When plutonium dodecaboride in Fm-3m is calculated with HSE06, the calculated VBM–CBM gap is 0.00 eV. When CdSiPAs in Cc is calculated with r2SCAN, the calculated VBM–CBM gap is 1.47 eV. We ran HSE06 on a (11-20)-oriented InAl4AsSb4 surface in R3m (t_film = 6.5 Å) and found that its calculated VBM–CBM gap is 0.68 eV. We ran HSE06 on Ba3ZrTa2O9 in P4/mmm and found that its DOS within ~0.4 eV of E_F is 0.157 states/eV per atom. We ran PET-OMat-S (machine-learned potential) on a neutral V_Pt center (next to 1 Fe, 7 Ni and 4 Pt) in FePt6Ni5 in Cmmm (36-atom cell, chemical potentials of the pure elements) and found that its defect formation energy is 1.77 eV. We ran OFR2 on a neutral V_Rh center in ScRhCu2 in P4/mmm (32-atom simulation cell) and found that its DOS within ~0.4 eV of E_F is 0.348 states/eV per atom. We ran vdW-DF-C09 on a neutral In_As center in In2AsBi in P-4m2 (32-atom cell, chemical potentials of the pure elements) (remark: doubtful: it includes the strain energy of another functional's geometry) and found that its defect formation energy is 1.19 eV. When a neutral Pd_Zn center (site 1 of 5) in Ca2PdZn7 in P-4m2 (30-atom simulation cell) is calculated with r2SCAN, the average outward displacement of the defect's nearest neighbors is -0.012 Å and the maximum atomic displacement in the host lattice is 0.081 Å. We ran HSE06 on a (10-10)-oriented RhPdO2 delafossite surface (t_film = 5.2 Å) and found that its calculated VBM–CBM gap is 0.00 eV. Measurements on bulk RhPdO2 (R-3m) find a band gap of 0 eV (metallic, no gap). We ran HSE06 on a (11-20)-oriented Sr6Pt2Au surface in P-31m (t_film = 11.1 Å) and found that its work function is 2.61 eV. We ran r2SCAN on a (100)-oriented EuCuOSe surface in P4/nmm (t_film = 3.9 Å) and found that its work function is 5.07 eV. When a (100)-oriented Cs2RhF4Cl2 surface in I4/mmm (t_film = 13.8 Å) is calculated with r2SCAN, the EA is 6.28 eV.